BaGaSiH [P6_3mc] by r²SCAN => mean atomic volume 20.8 Å^3/atom [experiment: BaGaSiH (P3m1): volume 21.11 Å³/atom (diffraction)]
marcasite-type RuP2 [Pnnm] by r²SCAN => mean atomic volume 14.6 Å^3/atom [experiment: volume 14.42 Å³/atom (diffraction)]
GdFe4Si4 [P4/nmm] by r²SCAN => mean atomic volume 13.0 Å^3/atom
NaNi2AlO6 [C2/c] by r2SCAN+rVV10 => mean atomic volume 11.2 Å^3/atom
CsTlFe2O4 [R-3] by r2SCAN+U => mean atomic volume 17.4 Å^3/atom
BaNiC2 [Cmcm] by r2SCAN+rVV10 => mean atomic volume 15.5 Å^3/atom
Ta3CoTe [Pmmn] by r2SCAN+rVV10 => mean atomic volume 19.4 Å^3/atom
AlVO4 (aluminum vanadate) [F-43m] by PBEsol => mean atomic volume 21.1 Å^3/atom
Cd13Sb10 [P-1] by r2SCAN+rVV10 => mean atomic volume 28.0 Å^3/atom
KLi2AlF6 [Cmcm] by r²SCAN => mean atomic volume 13.2 Å^3/atom
Ag2HgI4 (silver tetraiodomercurate) [I-4] by PBE => mean atomic volume 40.0 Å^3/atom [experiment: volume 36.01 Å³/atom (diffraction)]
Fe2P2O7 (ferrous pyrophosphate) [P2_1/c] by r2SCAN+U => mean atomic volume 10.9 Å^3/atom [experiment: volume 11.11 Å³/atom (298 K, diffraction)]
Cs2MgI2Br2 [Pnma] by r2SCAN+rVV10 => mean atomic volume 42.3 Å^3/atom
Na2IrF6 (sodium hexafluoroiridate(IV)) [P-31m] by r²SCAN => mean atomic volume 13.2 Å^3/atom
Ti3N4 (titanium(IV) nitride) [P2/c] by r²SCAN => mean atomic volume 10.6 Å^3/atom
Tl2CdF4 [I4/mmm] by HSEsol => mean atomic volume 18.1 Å^3/atom
NiMnO2 [R-3m] by r2SCAN+rVV10 => mean atomic volume 9.7 Å^3/atom
Hf3Ni3SbAs3 [R3c] by r²SCAN => mean atomic volume 16.5 Å^3/atom
AlHTe [Pnnm] by HSE06 => mean atomic volume 24.6 Å^3/atom
Ca4Fe2Al2O11 [C2] by r²SCAN => mean atomic volume 11.1 Å^3/atom
Ba3MoO6 [Fm-3m] by PBE => mean atomic volume 17.6 Å^3/atom
EuTe2 (europium ditelluride) [Pnma] by PBE => mean atomic volume 31.6 Å^3/atom
GdPdAs [R3m] by r²SCAN => mean atomic volume 20.7 Å^3/atom
ZrTi2AuN [P4/mmm] by r²SCAN => mean atomic volume 15.2 Å^3/atom